Computed values

| Crystal | Symmetry | System | Functional | Remark | Average volume per atom [A^3/atom] | observed |
|---|---|---|---|---|---|---|
| Pt3Al | Pmmn | - | PBEsol | - | 14.7 | - |
| AlNTi$_{2}$ | No. 194 | under uniaxial strain of +0.8% in the [0001] direction | PBEsol | - | 12.9 | - |
| LiLuNiGe | F-43m | - | HSE06 | - | 14.8 | - |
| Ag$_{4}$AlGa$_{3}$Te$_{8}$ | No. 5 | - | r2SCAN | - | 30.7 | - |
| Hf2Nb2WC5 | R3m | R3m order with 10% unlike pairs | PET-OMAD-S (machine-learned potential) | - | 11.3 | - |
| La4TiAsTe2 | P2/m | - | r2SCAN+rVV10 | - | 32.6 | - |
| Al$_{3}$Bi$_{7}$In$_{2}$Tl$_{2}$ | No. 160 | - | PBEsol | - | 36.0 | - |
| CrMoN$_{2}$ | No. 123 | - | MACE-MPA-0 (machine-learned potential) | - | 9.6 | - |
| Ge$_{2}$O$_{5}$Sc$_{2}$ | No. 164 | - | r2SCAN+rVV10 | - | 12.9 | - |
| Ag$_{2}$CuIn$_{2}$ | No. 164 | - | r2SCAN | - | 19.7 | - |
| Fe3NiSi4 | R3 | at 2.5 GPa | PBEsol | - | 10.7 | - |
| hexagonal-diamond Ge | P63/mmc | - | AM05 | - | 23.5 | Ge (Fd-3m): volume = 22.64 Å³/atom (298 K, diffraction) |
| Ag$_{2}$Cu$_{4}$Ni | No. 160 | under 5 GPa | PET-OMat-S (machine-learned potential) | - | 13.0 | - |
| CsMg4SbAs2 | P4/mmm | - | mBEEF | - | 29.2 | - |
| Br$_{2}$Ca$_{3}$ClP | No. 123 | - | SCAN | - | 27.8 | - |
| Al$_{3}$CuNiPdZr$_{3}$ | No. 174 | - | EAM (force field) | doubtful: it relaxed to a cell whose proportions differ from the given one's by over 8% | 17.3 | - |
| CGaNbZr | No. 156 | ordering with P3m1 symmetry, 33% of pairs unlike | r2SCAN+rVV10 | - | 15.5 | - |
| NiSi$_{2}$Zr | No. 31 | - | BEEF-vdW | - | 14.5 | - |
| In$_{2}$La$_{2}$S$_{5}$Se | No. 8 | - | r2SCAN+D3(BJ) | - | 27.6 | - |
| AgBaLuS$_{3}$ | No. 63 | - | PBEsol | - | 22.7 | - |
| CuGeBiSe | R3m | - | MACE-MPA-0 (machine-learned potential) | - | 26.7 | - |
| LiAgWO4 | I-4 | - | PBEsol | - | 15.6 | - |
| HfMo$_{2}$Si$_{8}$Ti | No. 3 | - | rev-vdW-DF2 | - | 14.4 | - |
| YPdHg | P-62m | - | PET-MAD-S 1.6 (machine-learned potential) | - | 21.4 | - |
| Br$_{2}$Cs$_{3}$ORb | No. 71 | - | r2SCAN | - | 41.4 | - |
| C$_{10}$H$_{6}$O$_{6}$ | No. 15 | under 1 GPa | r2SCAN+D3(BJ) | - | 9.2 | C10H6O6 (C2/c) at ambient pressure: volume = 10.47 Å³/atom (296 K, diffraction) |
| SbPbF7 | P-1 | - | rVV10 | - | 14.2 | - |
| Ta2Si | I4/mcm | +1.6% uniaxial strain along [110] | vdW-DF3-opt1 | - | 16.1 | - |
| Cs$_{3}$F$_{4}$K | No. 160 | - | HSE06 | - | 26.5 | - |
| Nb$_{3}$Ru$_{4}$Ti | No. 139 | - | r2SCAN+rVV10+SOC | - | 15.3 | - |
| Hf3Si3N8 | C2 | +0.5% biaxial strain in the (001) plane | r2SCAN | - | 11.7 | - |
| AuSnSr$_{2}$ | No. 38 | - | mBEEF | - | 33.1 | - |